{"compound": "RuIn₃", "space_group": "P4₂/mnm", "system": "+2.4% uniaxial strain along [110], other dimensions held", "method": "rMS-RPBEl", "energy relative to the unstrained cell [meV/atom]": 5.946, "uniaxial stress, positive in tension [GPa]": 3.674}
{"compound": "EuAgSeF", "space_group": "P4/nmm", "method": "PBEsol", "volume [Å³ per atom]": 18.8, "expt.": "volume = 19.89 Å³/atom (293 K, diffraction)"}
{"compound": "strontium peroxide", "space_group": "Cmcm", "method": "r²SCAN", "volume [Å³ per atom]": 17.4, "expt.": "SrO2 (I4/mmm): volume = 13.76 Å³/atom (diffraction)"}
{"compound": "InAl₃P₂As₂", "space_group": "R3m", "system": "at 4 GPa", "method": "LDA", "volume [Å³ per atom]": 21.3}
{"compound": "Cd₆TeS₄Se", "space_group": "Cm", "method": "Stillinger-Weber (force field)", "volume [Å³ per atom]": 26.7}
{"compound": "Hf₃N", "space_group": "P6₃22", "method": "PBEsol", "elastic constant C33 [GPa]": 297.6, "elastic constant C44 [GPa]": 83.95, "Poisson's ratio (Hill average)": 0.282, "longitudinal speed of sound in a polycrystal [km/s]": 4.520, "transverse speed of sound in a polycrystal [km/s]": 2.492, "elastic Debye temperature [K]": 321.6}
{"compound": "BeCu2SnTe4", "space_group": "I-4", "method": "r²SCAN", "lattice constant a [Å]": 6.022, "lattice constant c [Å]": 11.94, "density [g/cm³]": 5.869, "mean distance to the nearest neighbour [Å]": 2.538, "shortest distance from Sn to its first shell of neighbours [Å]": 2.795, "longest distance from Sn to its first shell of neighbours [Å]": 2.795}
{"compound": "MnZnGe", "space_group": "I4/mmm", "method": "HSE12s", "calculated band gap [eV]": 0.00}
{"compound": "VNb₄", "space_group": "C2/m", "method": "PBEsol", "volume [Å³ per atom]": 16.7}
{"compound": "Ni₂Au", "space_group": "I4/mmm", "method": "EAM (force field)", "elastic constant C44 [GPa]": 78.75, "Poisson's ratio (Hill average)": 0.405, "longitudinal speed of sound in a polycrystal [km/s]": 3.540, "transverse speed of sound in a polycrystal [km/s]": 1.412, "elastic Debye temperature [K]": 202.4}
{"compound": "BaAu₅", "space_group": "F-43m", "method": "LDA", "energy of formation [eV per atom]": -0.35}
{"compound": "Al2IClBr4", "space_group": "P1", "method": "G0W0+BSE", "binding energy of the lowest direct exciton [eV]": 1.120, "refractive index at 589 nm with excitons": 2.002}
{"compound": "gold(I) bromide", "space_group": "I4₁/amd", "method": "GLLB-SC", "calculated smallest direct gap [eV]": 3.439}
{"compound": "Ge₂Sn₄Se₅Te", "space_group": "P3m1", "system": "-1.5% biaxial strain in the (11-20) plane, other dimensions held", "method": "HSE06", "calculated smallest direct gap [eV]": 0.406}
{"compound": "IrAgCu₃", "space_group": "Cm", "method": "HSE06", "calculated band gap [eV]": 0.00}
{"compound": "anatase titanium dioxide", "space_group": "I4₁/amd", "method": "HISS", "calculated smallest direct gap [eV]": 4.765, "expt.": "smallest direct gap = 3.98 eV (anatase, experiment quoted from earlier work)"}
{"compound": "Ti3Ni2Zn3", "space_group": "P-62m", "method": "HSE06", "energy of formation [eV per atom]": -0.26}
{"compound": "LaCoPtAs₂", "space_group": "I-4m2", "method": "PBEsol+SOC", "net moment [μB per atom]": 0.26}
{"compound": "KSrHgBi", "space_group": "F-43m", "method": "PBEsol", "energy of formation [eV per atom]": -0.59}
{"compound": "Zn2SnSiAs4", "space_group": "I-42m", "system": "-0.8% biaxial strain in the (001) plane", "method": "PET-OMAD-S (machine-learned potential)", "remark": "without LO-TO splitting", "top optical phonon [cm⁻¹]": 402}
{"compound": "PdNi₂Zn", "space_group": "P4/mmm", "method": "r2SCAN+rVV10", "remark": "doubtful", "mean Fermi velocity [10⁵ m/s]": 3.660}
{"compound": "GeSi3", "space_group": "I-42d", "system": "+1.5% uniaxial strain along [100]", "method": "LDA", "remark": "without LO-TO splitting", "top optical phonon [cm⁻¹]": 499, "expt.": "Si0.75Ge0.25 (diamond-type random alloy, Fd-3m): highest zone-centre phonon = 502 cm⁻¹ (film, 300 K, Raman scattering)"}
{"compound": "Hg2As3Br", "space_group": "C2/c", "method": "N12-SX", "calculated band gap [eV]": 1.57}
{"compound": "In₄GaAs₃Sb₂", "space_group": "R3m", "method": "rev-vdW-DF2", "volume [Å³ per atom]": 30.6}
{"compound": "wolframite-type MgMoO4", "space_group": "P2/c", "system": "-3.6% biaxial strain in the (001) plane", "method": "r2SCAN+rVV10", "volume [Å³ per atom]": 10.3, "expt.": "unstrained MgMoO4 (C2/m): volume = 13.23 Å³/atom (293 K, diffraction)"}
{"compound": "Nb₄AsP₃", "space_group": "Cm", "method": "SOGGA", "density of states within about 0.4 eV of the Fermi level [states/eV per atom]": 0.247}
{"compound": "ScTiZn₄Al₂", "space_group": "P4/mmm", "method": "PET-OMat-S (machine-learned potential)", "energy of formation [eV per atom]": -0.17}
{"compound": "Nb₈V", "space_group": "I4/mmm", "method": "PBEsol", "elastic constant C33 [GPa]": 268.7, "elastic constant C44 [GPa]": 16.57, "Poisson's ratio (Hill average)": 0.422, "longitudinal speed of sound in a polycrystal [km/s]": 5.081, "transverse speed of sound in a polycrystal [km/s]": 1.869, "elastic Debye temperature [K]": 245.6}
{"compound": "Ga₃AlN₄", "space_group": "R3m", "system": "-0.8% uniaxial strain along [11-20]", "method": "PBEsol", "remark": "without LO-TO splitting", "top optical phonon [cm⁻¹]": 765}
{"compound": "In₃PAsSb", "space_group": "P3m1", "method": "r²SCAN", "remark": "without LO-TO splitting", "top optical phonon [cm⁻¹]": 305}
{"compound": "InAl₂P₃", "space_group": "Imm2", "system": "+2.4% biaxial strain in the (001) plane, other dimensions held", "method": "PBEsol", "energy relative to the unstrained cell [meV/atom]": 13.15, "mean in-plane stress, positive in tension [GPa]": 3.878}
{"compound": "ZrV2S4Se2", "space_group": "P-3m1", "method": "HISS", "net moment [μB per atom]": 0.25}